Simulation summary

BeHF (P21/c) by r2SCAN+rVV10 => theoretical difference between the minimum direct gap and the fundamental band gap of the freestanding monolayer 0.00 eV, isolated-layer ionization energy IE (work function if metallic) 7.27 eV, vacuum level difference across the freestanding monolayer 0.00 eV, theoretical bandgap difference ΔEg (isolated layer minus bulk crystal) 0.67 eV, isolated-layer net areal moment density m/A 0 μB per nm²
Li4FePt5 (P-6m2) by r2SCAN meta-GGA => formation energy from the elements -0.5 eV/atom
Cs2CuCl4 (Pnma) by r2SCAN meta-GGA => mass density 3.38 g/cm3, E_hull (compound itself excluded from the hull) 5 meV per atom, cohesive energy (E_coh) 3.15 eV/atom
PuMo2O7 (Cmc21) by r2SCAN meta-GGA (remark: the magnetic order is undecided) => net spin moment 0.5 μB per atom
monoclinic BaBiO3 (C2/m) by HSE06 hybrid DFT => mean atomic volume 16 Å³/atom [lab value: volume 16.51 Å³/atom (diffraction)]
Mg2Ag (P-62m) by DFT (PBE) => mass density 4.33 g/cm3, E_hull (compound itself excluded from the hull) 10 meV per atom, cohesive energy (E_coh) 2.01 eV/atom, DOS at the Fermi level 0.34 per eV per atom
RbFe2Cl6 (Fm-3m) by r2SCAN+U+rVV10 => theoretical smallest direct band-gap energy Eg,dir 1.34 eV
Tl3CrCl5 (Cmcm) by r2SCAN+U+rVV10 => theoretical smallest direct band-gap energy Eg,dir 1.41 eV
ThFe2Ge2 (I4/mmm), NM calculation by r2SCAN meta-GGA => formation energy from the elements -0.3 eV/atom
KUF4 (P-6) by r2SCAN meta-GGA => formation energy from the elements -3.7 eV/atom
thallium bismuth sulfide (TlBiS2) (R-3m) by r2SCAN meta-GGA => bulk modulus B0 46 GPa [lab value: bulk modulus 37.6 GPa]
ScHfTi (P-6m2) by DFT (PBE) => formation energy from the elements 0.1 eV/atom
lithium hydrogen sulfate (LiHSO4) (P1) by r2SCAN+rVV10 => mean atomic volume 12 Å³/atom
Sr3CaBi2 (Immm) by r2SCAN meta-GGA => mass density 5.25 g/cm3, E_hull (compound itself excluded from the hull) 21 meV per atom, cohesive energy (E_coh) 2.97 eV/atom
Po3O4Te2 (R-3m) by r2SCAN+rVV10 => mass density 8.62 g/cm3, E_hull (compound itself excluded from the hull) 125 meV per atom, cohesive energy (E_coh) 3.29 eV/atom
Ti2IrSi2 (C2/m) by r2SCAN meta-GGA => mass density 7.66 g/cm3, E_hull (compound itself excluded from the hull) 88 meV per atom, cohesive energy (E_coh) 6.04 eV/atom, DOS at the Fermi level 0.60 per eV per atom
K2MoBr6 (I4/m) by r2SCAN+U => mean atomic volume 32 Å³/atom
NiPdHg4 (P4/mmm) by r2SCAN meta-GGA => bulk modulus B0 80 GPa
LiInF4 (Pbcn) by r2SCAN meta-GGA => mean atomic volume 12 Å³/atom [lab value: volume 11.54 Å³/atom (diffraction)]
lithium manganese(III) oxide (LiMnO2) (R-3m) by DFT (PBE) => maximum on-site magnetic moment 1.72 μB, magnetisation μ0M 0.00 T, abs(P(EF)) 0.0 % [lab value: LiMnO2 (Pmmn): ordered moment 3.69 μB (for Mn, 11 K, neutron powder diffraction)]
CeFe3Si2 (P6/mmm) by r2SCAN meta-GGA => mass density 6.86 g/cm3, E_hull (compound itself excluded from the hull) 58 meV per atom, cohesive energy (E_coh) 4.90 eV/atom, DOS at the Fermi level 0.75 per eV per atom
bismuth oxyfluoride (BiOF) (P-62m) by r2SCAN meta-GGA => formation energy from the elements -1.8 eV/atom
EuCuAs (I41md) by r2SCAN meta-GGA => bulk modulus B0 72 GPa
Ca3BiS3I3 (R-3m) by r2SCAN+rVV10 => theoretical band gap 1.0 eV
LuPt2Si (Pnma) by r2SCAN meta-GGA => mass density 14.63 g/cm3, E_hull (compound itself excluded from the hull) -13 meV per atom, cohesive energy (E_coh) 6.33 eV/atom, DOS at the Fermi level 0.34 per eV per atom
MnRhIr2Si2 (P21/m) by r2SCAN meta-GGA => mean atomic volume 14 Å³/atom
La3Ga (Pm-3m) by r2SCAN meta-GGA => bulk modulus B0 41 GPa
EuH2S2 (R-3m) by r2SCAN+rVV10 => mass density 3.95 g/cm3, E_hull (compound itself excluded from the hull) 203 meV per atom, cohesive energy (E_coh) 3.56 eV/atom
Nd2Co2SiC (Immm) by DFT (PBE) => mass density 6.94 g/cm3, E_hull (compound itself excluded from the hull) -14 meV per atom, DOS at the Fermi level 0.83 per eV per atom
Fe2V3O8 (Cmc21) by r2SCAN+U => mass density 4.65 g/cm3, E_hull (compound itself excluded from the hull) 26 meV per atom
Li2CrMoO4 (Pmc21) by r2SCAN meta-GGA (remark: the magnetic order is undecided) => net spin moment 0.0 μB per atom
BaFeO2 (Fmm2) by r2SCAN+U => mass density 5.58 g/cm3, E_hull (compound itself excluded from the hull) 52 meV per atom